| Formula | Space group | Case | Functional | Volume per atom [Å³ per atom] | measured |
|---|---|---|---|---|---|
| O3-NaRhO$_{2}$ | - | +2% biaxial strain in the (11-20) plane | PET-OMat-S (machine-learned potential) | 11.4 | unstrained NaRhO2 (R-3m): volume = 10.75 Å³/atom (diffraction) |
| rock-salt ZrC | Fm-3m | - | DFT (LDA) | 12.5 | volume = 12.98 Å³/atom (298 K, diffraction) |